Computed values

Crystal, Space group, Functional, Remark, Result, lab value
Nb4SeS7, #164, r²SCAN+rVV10, the magnetic order is undecided, maximum atomic magnetic moment μ_max 0.42 Bohr magnetons; magnetization 0.00 T; unsigned degree of spin polarisation at EF 0.00 %; energy of the lowest non-ferromagnetic order relative to the ferromagnetic state -2 meV per magnetic atom, -
TiCr2, #129, r2SCAN meta-GGA, -, maximum atomic magnetic moment μ_max 2.52 Bohr magnetons; magnetization 0.00 T; unsigned degree of spin polarisation at EF 0.00 %, -
NiFe3O6, #1, r²SCAN+U, the magnetic order is undecided, maximum atomic magnetic moment μ_max 3.87 Bohr magnetons; magnetization 0.47 T; energy of the lowest non-ferromagnetic order relative to the ferromagnetic state -133 meV per magnetic atom, -
Sc3Al, #194, DFT (PBEsol), the magnetic order is undecided, maximum atomic magnetic moment μ_max 0.06 Bohr magnetons; magnetization 0.04 T; unsigned degree of spin polarisation at EF 6 %; energy of the lowest non-ferromagnetic order relative to the ferromagnetic state 0.0 meV per magnetic atom, -
YScGe3, #194, r2SCAN meta-GGA, the magnetic order is undecided, maximum atomic magnetic moment μ_max 0.22 Bohr magnetons; magnetization 0.05 T; unsigned degree of spin polarisation at EF 22 %; energy of the lowest non-ferromagnetic order relative to the ferromagnetic state 1 meV per magnetic atom, -
Gd2O3, P63mc, r²SCAN+rVV10, the magnetic order is undecided, maximum atomic magnetic moment μ_max 6.84 Bohr magnetons; magnetization 0.00 T; energy of the lowest non-ferromagnetic order relative to the ferromagnetic state -5 meV per magnetic atom, -
NiPdF6, #148, r²SCAN+U, -, maximum atomic magnetic moment μ_max 1.73 Bohr magnetons; magnetization 0.25 T; energy of the lowest non-ferromagnetic order relative to the ferromagnetic state 1 meV per magnetic atom, "saturation moment per atom = 0.177 μB (LiSbF6 type, 4.2 K, magnetization vs 1/H)"
RbSc15O4, #187, DFT (PBEsol), the magnetic order is undecided, maximum atomic magnetic moment μ_max 0.24 Bohr magnetons; magnetization 0.04 T; unsigned degree of spin polarisation at EF 2 %, -
Mn8CoPt7, I4/mmm, r2SCAN meta-GGA, -, maximum atomic magnetic moment μ_max 4.01 Bohr magnetons; magnetization 0.04 T; unsigned degree of spin polarisation at EF 78 %; energy of the lowest non-ferromagnetic order relative to the ferromagnetic state -74.9 meV per magnetic atom, -
Sr2Ru2O7, Fd-3m, r2SCAN meta-GGA, -, maximum atomic magnetic moment μ_max 1.43 Bohr magnetons; magnetization 0.01 T; unsigned degree of spin polarisation at EF 61 %; energy of the lowest non-ferromagnetic order relative to the ferromagnetic state -93 meV per magnetic atom, -
NpB2, #191, r2SCAN meta-GGA, -, maximum atomic magnetic moment μ_max 2.63 Bohr magnetons; magnetization 0.97 T; unsigned degree of spin polarisation at EF 31 %; energy of the lowest non-ferromagnetic order relative to the ferromagnetic state 12 meV per magnetic atom, "saturation moment per atom = 0.1 μB (AlB2 type, approximate, magnetization)"
Ba7PdIr8F48, P1, r2SCAN meta-GGA, the magnetic order is undecided, maximum atomic magnetic moment μ_max 0.56 Bohr magnetons; magnetization 0.05 T; energy of the lowest non-ferromagnetic order relative to the ferromagnetic state 0.0 meV per magnetic atom, -
Mn3Ta7O20, Cmmm, r2SCAN meta-GGA, the magnetic order is undecided, maximum atomic magnetic moment μ_max 4.12 Bohr magnetons; magnetization 0.46 T; unsigned degree of spin polarisation at EF 93 %; energy of the lowest non-ferromagnetic order relative to the ferromagnetic state 1 meV per magnetic atom, -
CuNbF8, #14, r²SCAN+rVV10, -, maximum atomic magnetic moment μ_max 1.20 Bohr magnetons; magnetization 0.00 T; energy of the lowest non-ferromagnetic order relative to the ferromagnetic state -41 meV per magnetic atom, -
VCr4, #87, r2SCAN meta-GGA, -, maximum atomic magnetic moment μ_max 2.32 Bohr magnetons; magnetization 0.00 T; unsigned degree of spin polarisation at EF 0.00 %; energy of the lowest non-ferromagnetic order relative to the ferromagnetic state -129 meV per magnetic atom, -
CoPd, Cmcm, r2SCAN meta-GGA, -, maximum atomic magnetic moment μ_max 2.20 Bohr magnetons; magnetization 1.06 T; unsigned degree of spin polarisation at EF 60 %; energy of the lowest non-ferromagnetic order relative to the ferromagnetic state 57 meV per magnetic atom, "Co0.5Pd0.5 (alloy, Fm-3m): ordered moment = 1.97 μB (for Co, magnetic diffuse neutron scattering); CoPd (phase not stated): saturation moment per atom = 1.16 μB"
MoTe7S4O27F, #1, r²SCAN+rVV10, the magnetic order is undecided, maximum atomic magnetic moment μ_max 1.59 Bohr magnetons; magnetization 0.06 T; energy of the lowest non-ferromagnetic order relative to the ferromagnetic state 0.0 meV per magnetic atom, -
CrRhO3, #148, r²SCAN+U, -, maximum atomic magnetic moment μ_max 2.40 Bohr magnetons; magnetization 0.00 T; energy of the lowest non-ferromagnetic order relative to the ferromagnetic state -18 meV per magnetic atom, -
CsTi5O8, #6, r2SCAN meta-GGA, the magnetic order is undecided, maximum atomic magnetic moment μ_max 0.42 Bohr magnetons; magnetization 0.06 T; energy of the lowest non-ferromagnetic order relative to the ferromagnetic state 0.0 meV per magnetic atom, -
Cr4ZrN5, #194, r2SCAN meta-GGA, -, maximum atomic magnetic moment μ_max 2.39 Bohr magnetons; magnetization 0.00 T; unsigned degree of spin polarisation at EF 0.00 %; energy of the lowest non-ferromagnetic order relative to the ferromagnetic state -173 meV per magnetic atom, -
Mn2Rh2Sb, #129, r2SCAN meta-GGA, -, maximum atomic magnetic moment μ_max 4.17 Bohr magnetons; magnetization 1.27 T; unsigned degree of spin polarisation at EF 46 %; energy of the lowest non-ferromagnetic order relative to the ferromagnetic state 5 meV per magnetic atom, -
TiNbN2, #194, r2SCAN meta-GGA, the magnetic order is undecided, maximum atomic magnetic moment μ_max 0.11 Bohr magnetons; magnetization 0.05 T; unsigned degree of spin polarisation at EF 2 %; energy of the lowest non-ferromagnetic order relative to the ferromagnetic state 0.8 meV per magnetic atom, -
Gd12Mg3Al10Si6O48, #148, r2SCAN meta-GGA, the magnetic order is undecided, maximum atomic magnetic moment μ_max 6.86 Bohr magnetons; magnetization 0.00 T; energy of the lowest non-ferromagnetic order relative to the ferromagnetic state -1 meV per magnetic atom, -
Bi4Nb10WTcO36, P-1, r²SCANh, the magnetic order is undecided, maximum atomic magnetic moment μ_max 1.65 Bohr magnetons; magnetization 0.05 T, -
Ce4Ir3, I-43d, r2SCAN meta-GGA, the magnetic order is undecided, maximum atomic magnetic moment μ_max 0.71 Bohr magnetons; magnetization 0.21 T; unsigned degree of spin polarisation at EF 84 %, -
Ru7Nb9O32, Fmm2, r2SCAN meta-GGA, -, maximum atomic magnetic moment μ_max 0.53 Bohr magnetons; magnetization 0.11 T; unsigned degree of spin polarisation at EF 100 %; energy of the lowest non-ferromagnetic order relative to the ferromagnetic state 5 meV per magnetic atom, -
Pb3Gd2Zr3O12, #229, r2SCAN meta-GGA, the magnetic order is undecided, maximum atomic magnetic moment μ_max 6.85 Bohr magnetons; magnetization 0.00 T; energy of the lowest non-ferromagnetic order relative to the ferromagnetic state -0.3 meV per magnetic atom, -
LiNi2H3, I4/mmm, r2SCAN meta-GGA, the magnetic order is undecided, maximum atomic magnetic moment μ_max 0.14 Bohr magnetons; magnetization 0.00 T; unsigned degree of spin polarisation at EF 0.00 %; energy of the lowest non-ferromagnetic order relative to the ferromagnetic state 0.0 meV per magnetic atom, -
NaLa2FeO6, #14, r²SCAN+rVV10, -, maximum atomic magnetic moment μ_max 2.38 Bohr magnetons; magnetization 0.00 T; energy of the lowest non-ferromagnetic order relative to the ferromagnetic state -4 meV per magnetic atom, -
Ti2MoTc2Co, #164, r2SCAN meta-GGA, -, maximum atomic magnetic moment μ_max 1.46 Bohr magnetons; magnetization 0.15 T; unsigned degree of spin polarisation at EF 51 %; energy of the lowest non-ferromagnetic order relative to the ferromagnetic state 7 meV per magnetic atom, -
ThCo2, P6/mmm, r²SCAN+rVV10, -, maximum atomic magnetic moment μ_max 1.66 Bohr magnetons; magnetization 0.00 T; unsigned degree of spin polarisation at EF 0.00 %; energy of the lowest non-ferromagnetic order relative to the ferromagnetic state -31 meV per magnetic atom, -
Ni4VO8, #160, r2SCAN meta-GGA, the magnetic order is undecided, maximum atomic magnetic moment μ_max 1.51 Bohr magnetons; magnetization 0.00 T, -